Simulation summary

ordered Ba0.5Ca0.5SnO3 (space group Pmn21), neutral Ca antisite on the Ba site (CaBa), simulation box of 40 atoms | DFT (r2SCAN) | mean outward relaxation of the nearest neighbours around the defect: -0.066 Å | maximum host-atom displacement: 0.251 Å
Ca2Zn3Ga4Si (space group P-4m2) | GAM | N(E) within ~0.4 eV of EF: 0.269 states/eV per atom
CaAgAl6 (space group P4/mmm) | WC | N(E) within ~0.4 eV of EF: 0.270 states/eV per atom
chalcopyrite ZnSiAs2, Au incorporated on the Zn sublattice (AuZn), site fraction 1/16 | hybrid DFT (HSE06) | substitution energy: 1.7 eV
AgCu4Zn5 (space group P4/mmm) | r2SCAN+D3(BJ)-ATM | N(E) within ~0.2 eV of EF: 0.244 states/eV per atom
BaYAgSe3 (space group Cmcm) | DFT-LDA | calculated band gap: 1.3 eV
Cu4MnSe4 (space group I-42m), neutral vacant Mn site (VMn), simulation box of 36 atoms | DFT (r2SCAN) | N(E) within ~0.4 eV of EF: 0.566 states/eV per atom | spin polarisation of the electronic states near the Fermi level: 25.69 % | total spin magnetic moment of the cell: 9.879 μB | largest local spin magnetic moment μ_spin: 3.929 μB
BaMn3As3(10-10) (space group P63/m), 15.0 Å thick | DFT (r2SCAN) | magnetization M: 1.7 μ_B/atom
Y6AlSb2 (space group P-62m) | PET-OMAD-S (machine-learned potential) (remark: without LO-TO splitting) | highest optical phonon frequency at Γ: 302 cm^-1
BaIrGe (space group P213) | DFT (r2SCAN) | lattice parameter a: 6.759 Å
La2Rh3CuGa4 (space group P-4m2), Sn incorporated on the Ga sublattice (SnGa) (site 2 of 3), site fraction 1/16 | DFT (r2SCAN) | lattice parameter a: 4.330 Å | unit-cell parameter c: 10.11 Å | average nearest-neighbor distance at the 4-coordinate dopant site: 2.633 Å | volume change per atom: 0.997 %
Sc3GaO6 (space group Cmc21), neutral vacant O site (VO) (site 3 of 4), supercell size: 40 atoms, reference: pure elements | SevenNet-0 (machine-learned potential) | ΔEf: 5.9 eV
AsSeCl (space group P63mc) | DFT-LDA (remark: doubtful) | mean high-frequency relative permittivity: 11.08 | long-wavelength refractive index n∞ averaged over polarisation directions: 3.329
MgZn2Se3(100) (space group I-4m2), 8.1 Å thick | hybrid DFT (HSE06) | calculated lowest direct band-gap energy E_dir: 3.116 eV
BaIrCu (space group C2/m) | DFT (r2SCAN) | N(E) within ~0.2 eV of EF: 0.362 states/eV per atom
La3Co2In4 (space group P3), neutral In antisite on the Co site (InCo) (9-fold site), supercell size: 27 atoms, reference: pure elements | DFT (r2SCAN) | ΔEf: -0.4 eV
Ta5Pd (space group P4/mmm), (110) surface, 9.3 Å film | SevenNet-0 (machine-learned potential) | surface formation energy: 2.1 J/m²
LuInO3(001) (space group Pnma), 10.8 Å thick | HISS+SOC | calculated lowest direct band-gap energy E_dir: 3.895 eV
Fe4CoPt3 (space group C2/m), Ag substituting for Pt (next to 4 Co and 8 Fe), 1 in 12 | optB86b-vdW (remark: doubtful: the cells may differ in a second way, such as a distortion that only some of them made, so their differences needn't come from the stated change) | total spin magnetic moment of the cell: 56.36 μB | largest local spin magnetic moment μ_spin: 2.892 μB
HfVGe(100) (space group P4/nmm), 11.0 Å thick | rev-vdW-DF2 | N(E) within ~0.2 eV of EF: 0.760 states/eV per atom
Sc4Pd2AgIn (space group R-3m) | DFT (PBEsol) | formation energy: -0.6 eV per atom
YbPb (space group P4/mmm) | DFT (r2SCAN) (remark: doubtful) | lattice parameter a: 3.561 Å | unit-cell parameter c: 4.468 Å; vs experiment: a = 3.596, c = 4.443 Å (diffraction)
monoclinic KH₃O₂ (space group P2₁/c, #14), Rb substituting for K, 1 out of 8 | GW (G0W0@PBEsol) | calculated width of the largest electronic gap close to EF: 7.115 eV | calculated occupied-unoccupied gap: 7.115 eV
TiMo2Se2Te4 (space group P3m1), neutral vacant Mo site (VMo) (site 2 of 2), simulation box of 36 atoms | B1WC | largest local spin magnetic moment μ_spin: 0.101 μB
MgY4Rh5 (space group P4/mmm) | DFT (r2SCAN) | N(E) within ~0.4 eV of EF: 0.408 states/eV per atom
HfAu5(100) (space group C2/m), 13.2 Å thick | hybrid DFT (HSE06) | work function Φ: 4.9 eV
Ti2Co2Pd(101) (space group P4/mbm), 7.9 Å thick | DFT (r2SCAN) | work function Φ: 3.9 eV
Ni5Ga2Sb(100) (space group I4/mmm), 3.7 Å thick | PBEsol+DMFT | maximum long-time d-shell magnetic moment in the paramagnetic phase: 0.136 μB | largest instantaneous d-shell magnetic moment: 0.989 μB | quasiparticle mass renormalisation: 1.573
NiTi(100) (space group Pnma), 10.2 Å thick | DFT-LDA | work function Φ: 3.6 eV
MgNi2O4 (space group C2/m), Ge incorporated on the Ni sublattice (GeNi) (site 1 of 3), site fraction 1/8 | PBEsol+DMFT | maximum long-time d-shell magnetic moment in the paramagnetic phase: 1.826 μB | largest instantaneous d-shell magnetic moment: 1.873 μB
Ba3In4Ge2 (space group C2/m), neutral In interstitial, 27-atom cell, from the pure elements | MACE-MPA-0 (machine-learned potential) | ΔEf: 0.8 eV
Mg3Cd4S4Se3 (space group P1), Te incorporated on the S sublattice (TeS) (next to 1 Cd and 3 Mg), site fraction 1/8 | DFT (PBEsol) | substitution energy: 1.1 eV